With EAM (force field), we obtain for Al1 Fe1 Ni1 Ti1 (F-43m) (under biaxial strain of +4.5% in the (001) plane, other dimensions fixed) (remark: without LO-TO splitting) a highest optical phonon frequency at Γ of 234 cm⁻¹.
With DFT (r2SCAN), we obtain for Mg1 O1 (R3m) (remark: without LO-TO splitting) a highest optical phonon frequency at Γ of 660 cm⁻¹. Experiment gives Mg1 O1 (rocksalt, Fm-3m) a highest zone-centre phonon of 396.5 cm⁻¹ (single crystal, 295 K, infrared reflectance).
Calculations on Cu2 S2 Se2 Si1 Zn1 (Fmm2) with DFT-LDA (remark: without LO-TO splitting) yield a highest optical phonon frequency at Γ of 461 cm⁻¹.
With DFT (r2SCAN), we obtain for YSc2InN4 (Cmmm) (remark: without LO-TO splitting) a highest optical phonon frequency at Γ of 634 cm⁻¹.
With DFT-LDA, we obtain for rock salt MgSe (under uniaxial strain of -2% in the [111] direction) (remark: without LO-TO splitting) a highest optical phonon frequency at Γ of 208 cm⁻¹.
With DFT (PBEsol), we obtain for B2 Mo1 (I4_1/amd) (remark: without LO-TO splitting) a highest optical phonon frequency at Γ of 796 cm⁻¹.
Calculations on Ge1 S5 Sn4 (I4) with SevenNet-l3i5 (machine-learned potential) (remark: without LO-TO splitting) yield a highest optical phonon frequency at Γ of 209 cm⁻¹.
With DFT (r2SCAN), we obtain for Cd1 Li2 Se1 Si1 Te3 (Cm) (remark: without LO-TO splitting) a highest optical phonon frequency at Γ of 400 cm⁻¹.